Simulation summary

[HSE06] Li2CaMo2N4 (R-3m): calculated direct gap E_g^dir = 1.96 eV
[r2SCAN] monoclinic Ni4TeO8 (#12): calculated direct gap E_g^dir = 0.51 eV
[HSE06+D3] hexagonal cuprous bromide (CuBr) (#194): calculated direct gap E_g^dir = 2.28 eV, calculated density = 5.30 g/cm^3, energy relative to the most stable decomposition products = 67 meV per atom; vs experiment: CuBr (F-43m): band gap 3.0 eV (approximate), density 5.05 g/cm³
[PBE] CsTlSrTe3 (Cmcm): calculated direct gap E_g^dir = 0.38 eV
[HSE06] LuAsO3 (Pnma): calculated direct gap E_g^dir = 4.48 eV
[r2SCAN+rVV10] triclinic Co2O2(OH)2·H2O (#1), spin-restricted: calculated direct gap E_g^dir = 2.04 eV
[r2SCAN+rVV10] monoclinic ThClF3 (#12): calculated direct gap E_g^dir = 4.98 eV
[HSE06] rhombohedral Sr2PCl (#166): calculated direct gap E_g^dir = 2.38 eV
[HSE06] TiNF (I41md): calculated direct gap E_g^dir = 3.41 eV, calculated density = 3.62 g/cm^3
[HSE06] tetragonal strontium lanthanum gallate (SrLaGaO4) (#107): calculated direct gap E_g^dir = 5.02 eV
[HSE06] orthorhombic Mg3Al2P4 (magnesium aluminum phosphide) (#23): calculated direct gap E_g^dir = 2.39 eV, calculated density = 2.12 g/cm^3, energy relative to the most stable decomposition products = 97 meV per atom
[HSE06] monoclinic CaSc2F8 (calcium scandium fluoride) (#12): calculated direct gap E_g^dir = 8.24 eV
[r2SCAN] tetragonal LiCuMnF6 (lithium copper manganese fluoride) (#102): calculated direct gap E_g^dir = 0.92 eV
[HSE06] trigonal Na2ZrBr6 (sodium zirconium bromide) (#162): calculated direct gap E_g^dir = 3.85 eV
[r2SCAN] orthorhombic potassium disulfate (K2S2O7) (#44): calculated direct gap E_g^dir = 5.96 eV
[r2SCAN] cubic OsTeSe (#198): calculated direct gap E_g^dir = 0.39 eV
[PBE] tetragonal CsTl4Cl5 (cesium thallium chloride) (#83): calculated direct gap E_g^dir = 3.01 eV
[HSE06] tetragonal MgAl2Te4 (magnesium aluminum telluride) (#82): calculated direct gap E_g^dir = 3.04 eV
[HSEsol] LiBiSe2 (P-3m1): calculated direct gap E_g^dir = 1.57 eV, calculated density = 6.60 g/cm^3, energy relative to the most stable decomposition products = 27 meV per atom
[HSE06] Ba2AcNbO6 (R-3): calculated direct gap E_g^dir = 4.84 eV
[r2SCANh] orthorhombic titania (TiO2) (#64): calculated direct gap E_g^dir = 4.37 eV, calculated density = 3.24 g/cm^3, energy relative to the most stable decomposition products = 45 meV per atom; vs experiment: TiO2 (anatase, I41/amd): smallest direct gap 3.5 eV; TiO2 (rutile, P42/mnm): density 4.25 g/cm³
[HSE06] tetragonal RbTlS (rubidium thallium sulfide) (#129): calculated direct gap E_g^dir = 1.53 eV
[HSE06] trigonal SrCd2As2 (strontium cadmium arsenide) (#164): calculated direct gap E_g^dir = 0.93 eV
[HSE06] tetragonal Lu2BeB2O7 (#113): calculated direct gap E_g^dir = 7.18 eV, calculated density = 7.30 g/cm^3, energy relative to the most stable decomposition products = 10 meV per atom
[HSE06] monoclinic CuSe2Br (#14): calculated direct gap E_g^dir = 1.68 eV
[HSE06] tetragonal PbPtBr6 (lead platinum bromide) (#82): calculated direct gap E_g^dir = 2.17 eV
[r2SCANh] Ba2Sr2Nb2O9 (C2/c): calculated direct gap E_g^dir = 4.53 eV, calculated density = 5.75 g/cm^3, energy relative to the most stable decomposition products = 3 meV per atom
[HSE06] tetragonal strontium titanium oxide: calculated direct gap E_g^dir = 3.41 eV, calculated density = 5.16 g/cm^3, energy relative to the most stable decomposition products = -35 meV per atom; vs experiment: band gap 3.2 eV (single crystal, 4.2 K, spectroscopic ellipsometry); SrTiO3 (cubic, Pm-3m): density 5.1 g/cm³ (298 K)
[HSE06] Ba5Sb4 (Cmce): calculated direct gap E_g^dir = 1.12 eV
[PBE] cubic sodium hexafluoroantimonate(V) (NaSbF6) (#225): calculated direct gap E_g^dir = 4.93 eV
[r2SCAN+rVV10] BaTeO3 (R3c): calculated direct gap E_g^dir = 3.55 eV; vs experiment: BaTeO3 (P21/m): smallest direct gap 3.8 eV (powder, diffuse reflectance)
[HSE06] tetragonal dipotassium tellurate (K2TeO4) (#139): calculated direct gap E_g^dir = 3.87 eV